Volume: theory against experiment

CsCdAsSe3 (P21/c)
- calculated, r2SCAN+rVV10: 32.37 Å³/atom
- expt.: 32.15 Å³/atom (296 K, diffraction)

ZrSnF6 (P2/c)
- calculated, r2SCAN+rVV10: 13.43 Å³/atom
- calculated, rev-vdW-DF2: 13.75 Å³/atom
- calculated, DFT (r2SCAN): 13.93 Å³/atom
- calculated, PBE0: 15.06 Å³/atom
- expt.: 13.83 Å³/atom (295 K, diffraction)

monoclinic Ni3Se4
- calculated, DFT (r2SCAN): 16.62 Å³/atom
- calculated, DFT (PBEsol): 15.97 Å³/atom
- calculated, hybrid DFT (HSE06): 16.44 Å³/atom
- calculated, MACE-MPA-0 (machine-learned potential): 16.97 Å³/atom
- calculated, DFT (PBE): 16.86 Å³/atom
- expt.: 16.79 Å³/atom (diffraction)

Cs2PtCl6 (Fm-3m)
- calculated, DFT (PBEsol): 29.48 Å³/atom
- calculated, DFT (LDA): 26.67 Å³/atom
- calculated, DFT (PBE): 32.97 Å³/atom
- calculated, DFT (r2SCAN): 30.59 Å³/atom
- calculated, hybrid DFT (HSE06): 32.08 Å³/atom
- expt.: 29.35 Å³/atom (diffraction)
- expt.: 29.41 Å³/atom (diffraction)

K2Na2Gd4Nb2O13 (C2/c)
- calculated, DFT (r2SCAN): 14.69 Å³/atom
- expt.: 14.74 Å³/atom (294 K, diffraction)

alpha-Dy
- calculated, revPBE: 33 Å³/atom
- calculated, DFT (LDA): 28.35 Å³/atom
- calculated, vdW-DF2: 33.17 Å³/atom
- calculated, DFT (PBE): 31.94 Å³/atom
- calculated, DFT (PBEsol): 30.02 Å³/atom
- expt.: 31.52 Å³/atom (diffraction)
- expt.: 31.53 Å³/atom (49 K, diffraction)

Fe3Se4 (C2/m)
- calculated, DFT (r2SCAN): 20.56 Å³/atom
- calculated, MACE-MPA-0 (machine-learned potential): 16.36 Å³/atom
- calculated, DFT (PBEsol): 15.24 Å³/atom
- calculated, PET-OMat-S (machine-learned potential): 16.49 Å³/atom
- calculated, CHGNet 0.3.0 (machine-learned potential): 16.59 Å³/atom
- expt.: 17.70 Å³/atom (diffraction)

BaLuCuFeO5 (P4mm)
- calculated, DFT (r2SCAN): 12.61 Å³/atom
- calculated, r2SCAN+U: 12.71 Å³/atom
- expt.: 12.58 Å³/atom (diffraction)

C3H12CuN2O9S (P-1)
- calculated, r2SCAN+rVV10: 8.98 Å³/atom
- expt.: 9.24 Å³/atom (120 K, diffraction)

PaO2 (Fm-3m)
- calculated, SevenNet-l3i5 (machine-learned potential): 13.63 Å³/atom
- calculated, DFT (PBE): 13.52 Å³/atom
- calculated, PET-OMat-S (machine-learned potential): 13.57 Å³/atom
- calculated, DFT (r2SCAN): 13.39 Å³/atom
- calculated, DFT (PBEsol): 13.06 Å³/atom
- expt.: 13.90 Å³/atom (diffraction)

KVHBP2O9 (P-1)
- calculated, r2SCAN+U: 11.47 Å³/atom
- expt.: 11.39 Å³/atom (295 K, diffraction)

Tl4PbI6 (Pbam)
- calculated, r2SCAN+rVV10: 38.87 Å³/atom
- calculated, MACE-MPA-0 (machine-learned potential): 42.95 Å³/atom
- calculated, DFT (PBEsol): 37.75 Å³/atom
- calculated, DFT (PBE): 42.65 Å³/atom
- expt.: 39.36 Å³/atom (diffraction)